Calculated properties

According to HISS, Fe9Al2Ga (P-3m1) has a net magnetization of 2.08 μB per atom.
At the SCAN level, BaSrCaFeO6 (F-43m) shows a net magnetization of 0.40 μB per atom.
According to TASK, NiO₆Sr₂Ta (Fm3̄m, No. 225) has a net magnetization of 0.10 μB per atom.
According to LDA, MnZn (P4/mmm, No. 123) (in the MnAl lattice) has a net magnetization of 1.43 μB per atom.
At the AM05 level, CuMn₃Ni₇Pt (Pmmm, No. 47) shows a net magnetization of 1.11 μB per atom.
According to MS-B86bl, SmMnSi (P4/nmm) (remark: doubtful) has a net magnetization of 1.30 μB per atom.
At the PBEsol level, Co₅Fe₇NiPd (P4mm, No. 99) shows a net magnetization of 2.03 μB per atom.
At the MS-B86bl level, Mn6FeGaO2 (Fm-3m) shows a net magnetization of 2.23 μB per atom.
According to HSE06, CoCuRuTa (Pmmm, No. 47) has a net magnetization of 0.34 μB per atom.
At the WC level, C1b MnNiSb (+2.25% equibiaxial strain in (001)) shows a net magnetization of 1.33 μB per atom. As measured, unstrained MnNiSb (C1b, F-43m) has a saturation moment per atom of 1.28 μB.
At the PBEsol level, In₅Mn₄Ni (P4/mmm, No. 123) shows a net magnetization of 1.14 μB per atom.
According to MS-PBEl, Fe₃Ni₄W (I4/mmm, No. 139) (under an applied pressure of 8 GPa) has a net magnetization of 1.03 μB per atom.
At the mBJ level, Ba4HfSn2RuO12 (R-3m) shows a net magnetization of 0.10 μB per atom.
At the r²SCAN+rVV10 level, MgVGaO4 (Imma) shows a net magnetization of 0.29 μB per atom.
According to PBEsol, Bi₂CuO₆ (C2, No. 5) has a net magnetization of 0.10 μB per atom.
According to PBEsol, NbAl2Co (I4/mmm) (spins alternating (001) planes) has a net magnetization of 0.00 μB per atom.
At the PBEsol level, CuFe₂Ni₂Pt₂ (C2/m, No. 12) shows a net magnetization of 1.05 μB per atom.
According to HSE06, AgO₆RuTa (P312, No. 149) has a net magnetization of 0.22 μB per atom.
At the r2SCAN level, BiIn₂IrO₈ (Cmmm, No. 65) (+1.6% (001) biaxial strain, out-of-plane dimension fixed) shows a net magnetization of 0.17 μB per atom.
According to PBEsol, Mn₃NiSi₄Y₂ (P4̄m2, No. 115) has a net magnetization of 0.33 μB per atom.
According to PBEsol, Ge₂MnO₆Re (Fm3̄m, No. 225) (remark: doubtful) has a net magnetization of 0.14 μB per atom.
At the PBEsol level, Ag₂MnO₆Te (R3, No. 146) shows a net magnetization of 0.30 μB per atom.
At the PBEsol level, CoFe₆Rh (P4̄m2, No. 115) (remark: doubtful) shows a net magnetization of 2.18 μB per atom.
At the PBEsol level, CoFe (C2/m, No. 12) shows a net magnetization of 0.28 μB per atom. In experiments on CoFe (CsCl type (B2), Pm-3m), the saturation moment per atom is 2.35 μB (atomically ordered).
At the rSCAN level, RhMn (Pm-3m) shows a net magnetization of 2.08 μB per atom.
According to vdW-DF-C09, Zr2CrWTa4C8 (P-1) has a net magnetization of 0.11 μB per atom.
According to r²SCAN+rVV10, Cr₃Se₂Te₂ (C2/m, No. 12) has a net magnetization of 1.43 μB per atom.
At the r2SCAN level, Fe₂PdPtTe₈ (C2/m, No. 12) (+1% equibiaxial strain in (001)) (remark: doubtful: the cells may be in different spin or electronic states, so their differences needn't come from the stated change) shows a net magnetization of 0.33 μB per atom.
At the PBEsol level, TaTiCo6 (Pmm2) shows a net magnetization of 0.56 μB per atom.
According to BEEF-vdW, Cl₆KNaPu (Cm, No. 8) (+3% (001) biaxial strain, out-of-plane dimension fixed) has a net magnetization of 0.44 μB per atom.
At the r²SCAN+SOC level, double perovskite barium iron molybdate (Fm3̄m, No. 225) shows a net magnetization of 0.40 μB per atom. Experiment gives Ba2FeMoO6 (Fm-3m) a saturation moment per atom of 0.36 μB (powder, SQUID magnetometry).
At the PBEsol level, Co₂MnNi₆ (C2/m, No. 12) shows a net magnetization of 1.12 μB per atom.